## tetragonal LuScNb₂O₈ [I-4m2]
r2SCAN results
ΔHf: -3.23 eV atom⁻¹

## cubic ordered NaCl₀.₇₅Br₀.₂₅ [Pm-3m]
HSE06 results
computed VBM–CBM gap: 6.21 eV

## Al2PtPd [P4/mmm]
PBEsol results
lowest optical-branch frequency at the BZ center (negative for an imaginary mode): 75.25 cm-1

## V2AlC MAX phase [P63/mmc], -3% uniaxial strain along [11-20]
r2SCAN results
lattice parameter c: 13.22 Å
density ρ: 5.032 g/cm³
mean nearest-neighbour distance: 2.175 Å
minimum first-shell distance around C: 1.993 Å
longest C bond length in the first coordination shell: 2.017 Å
mean strain normal to the load axis: 0.656 %
experiment: unstrained V2AlC (MAX phase, P63/mmc): a = 2.91, c = 13.1 Å (single crystal), density 4.87 g/cm³ (single crystal, theoretical density from lattice constants)

## orthorhombic ordered Zr₁.₅Ti₁.₅Te₂ [Amm2], +2% [100] uniaxial strain
r²SCAN+D3(BJ) results
lowest optical-branch frequency at the BZ center (negative for an imaginary mode): 60.85 cm-1

## orthorhombic ordered Mg₀.₇₅Cd₀.₂₅Se [Cmmm]
PBEsol results
lowest optical-branch frequency at the BZ center (negative for an imaginary mode): 56.29 cm-1

## cubic TaNiSi [F-43m], 5 GPa
r2SCAN results
remark: doubtful
electron-phonon interaction constant lambda: 1.256
electron mean free path at 300 K: 1.494 nm

## Nb2TeSe3 [P3m1]
vdW-DF-C09 results
electronic density of states near the Fermi level (within about 0.2 eV): 0.976 states/eV per atom

## orthorhombic Ti₃TaNb₂W₃Al₃ [Imm2], under biaxial strain of -1% in the (001) plane
PBEsol results
ΔE vs. the undeformed cell: 1.445 meV/atom
average of the two in-plane principal stresses (tension taken as positive): -1.452 GPa

## stannite Cu2ZnGeSe4 [I-42m], -3.6% uniaxial strain along [100]
PBEsol results
average volume per atom: 21.2 Å³ per atom
experiment: unstrained Cu2ZnGeSe4 (I-42m): volume 21.73 Å³/atom (diffraction)

## tetragonal CuHg₂AlSe₄ [I-42m]
r2SCAN results
average volume per atom: 25.3 Å³ per atom

## L12 Pt₃In [Pm-3m]
optB86b-vdW results
average volume per atom: 16.3 Å³ per atom
experiment: volume 15.86 Å³/atom (diffraction)

## Ag2NiSnS4 [Fmm2]
optB86b-vdW results
computed VBM–CBM gap: 0.00 eV

## tetragonal Ba₄PbTeSe₄ [I4/m]
PET-OMAD-S (machine-learned potential) results
compression modulus: 38 GPa

## Hf2S [P63/mmc], +2.4% biaxial strain in the (10-10) plane, other dimensions held
MACE-MPA-0 (machine-learned potential) results
lowest optical-branch frequency at the BZ center (negative for an imaginary mode): 59.01 cm-1

## monoclinic Cu₂CdSiSeTe₃ [Cm]
SevenNet-l3i5 (machine-learned potential) results
GH: 18.51 GPa
Young's modulus (Voigt–Reuss–Hill average): 49.38 GPa
Hill-averaged Poisson ratio: 0.334
longitudinal sound velocity vl (polycrystalline): 3.652 km/s
transverse elastic wave velocity in the polycrystal: 1.823 km/s
Debye temperature from elastic constants: 202.5 K

## Ti2HfC3 [Immm]
PBEsol results
resistivity ρ at 300 K: 15.8 μΩ·cm

## monoclinic Sc₂GaN₃ [C2/c]
r2SCAN results
remark: without LO-TO splitting
top zone-centre optical mode: 665 cm-1

## Li2AgBiBr6 [R3], +3% biaxial strain in the (0001) plane
HSE12s results
computed min. direct gap: 3.999 eV

## cubic Ca₂ScNbO₆ [Fm-3m]
PBEsol results
ΔHf: -3.10 eV atom⁻¹

## tetragonal La₅YAl₂C₂ [I4/mmm]
PET-OMat-S (machine-learned potential) results
Debye temperature from elastic constants: 295.7 K

## tetragonal TiPtNiZn [I-4m2]
LAK results
remark: doubtful: the average over energy may be far from the value at the Fermi level itself, and can even change the other way
electronic density of states near the Fermi level (within about 0.2 eV): 0.353 states/eV per atom

## cubic ordered Zr₀.₅Ti₀.₅Zn₂ [F-43m], under biaxial strain of +0.75% in the (001) plane
PBEsol results
total magnetic moment per atom: 0.33 μB per atom

## monoclinic AsSbSeTe₂ [C2/m]
rVV10 results
ΔHf: -0.11 eV atom⁻¹

## trigonal InGeGaTe₃ [P3m1]
r2SCAN results
phonon-induced electrical resistivity parallel to the basal plane at 300 K: 73.07 μΩ·cm
phonon resistivity ρph parallel to c at T = 300 K: 64.27 μΩ·cm
electron-phonon interaction constant lambda: 0.653
electron mean free path at 300 K: 4.351 nm

## rhombohedral ordered MgSe₀.₅Te₀.₅ [R-3m]
SOGGA11 results
compression modulus: 60 GPa

## wurtzite BP, +3% [11-20] uniaxial strain
evGW@r²SCAN results
computed min. direct gap: 3.461 eV
experiment: BP (F-43m): smallest direct gap 4.25 eV (film, photo- and electroreflectance)

## cubic Fr₂TlGaCl₆ [Fm-3m]
HSE06 results
remark: without LO-TO splitting
top zone-centre optical mode: 283 cm-1

## rhombohedral MgZrN₂ [R-3m], under biaxial strain of +2% in the (0001) plane
r2SCAN results
average volume per atom: 11.8 Å³ per atom

## Sc6AlN7 [Immm], +1.6% biaxial strain in the (001) plane
PBEsol results
average volume per atom: 11.1 Å³ per atom

## cubic Fr₂AgGaF₆ [Fm-3m]
PBEsol results
compression modulus: 49 GPa

## Ba4Au2AsP [P2/m]
r²SCAN+D3(BJ)-ATM results
ΔHf: -1.06 eV atom⁻¹